r²SCAN gives NiGa3 in P-3m1 a V/N of 16 A^3/atom.
r²SCAN predicts that NiIrP$_{6}$ in Pmmn has a V/N of 16 A^3/atom.
r²SCAN+rVV10 gives CrWO$_{6}$ in P2$_{1}$/c a V/N of 13 A^3/atom.
r²SCAN+rVV10 gives CsHf$_{2}$Te$_{3}$Se in R-3m a V/N of 37 A^3/atom.
r²SCAN predicts that RuSb$_{2}$ in Pa-3 has a V/N of 22 A^3/atom. Measurements on RuSb2 (Pnnm) find a volume of 21.05 Å³/atom (diffraction).
r²SCAN+rVV10 predicts that Hf$_{4}$ZnBi$_{2}$ in I4/mmm has a V/N of 24 A^3/atom.
r²SCAN predicts that Cu2CdSiSe4 in I-42m has a V/N of 22 A^3/atom.
r²SCAN+rVV10 gives LiAg$_{2}$SbS$_{4}$ in I-4 a V/N of 23 A^3/atom.
r²SCAN gives Si6C6H7 in Cm a V/N of 11 A^3/atom.
r²SCAN+rVV10 gives Ba$_{3}$Mg$_{4}$Ag$_{2}$ in I4/mcm a V/N of 34 A^3/atom.
r²SCAN+rVV10 predicts that CaHg$_{3}$Cd$_{3}$O$_{6}$(OH)Cl in C2/m has a V/N of 16 A^3/atom.
r²SCAN+rVV10 gives AgInTeS in I212121 a V/N of 28 A^3/atom.
r²SCAN+rVV10 predicts that RbGeCl$_{3}$ in Pna2$_{1}$ has a V/N of 30 A^3/atom. Experiment gives RbGeCl3 (P21/m) a volume of 30.86 Å³/atom (diffraction).
PBEsol gives Nb3RuPtB4 in Pmmn a V/N of 11 A^3/atom.
r²SCAN predicts that Sc2Se3 in Fddd has a V/N of 24 A^3/atom.
HSE06+D3 gives Ga$_{3}$As$_{2}$P in Cmc2$_{1}$ a V/N of 21 A^3/atom.